First-principles data

Formula  Space group  System  experimental value  Functional  Theoretical direct band gap [eV]
low cristobalite (silica)  -  -  SiO2 (P42/mnm): optical gap = 8.75 eV (single crystal, 290 K, optical absorption threshold)  r2SCAN  6.130
ordered Ga0.375Al0.625As  P3m1, No. 156  +2.4% (11-20) biaxial strain, out-of-plane dimension fixed  -  rSCAN  1.069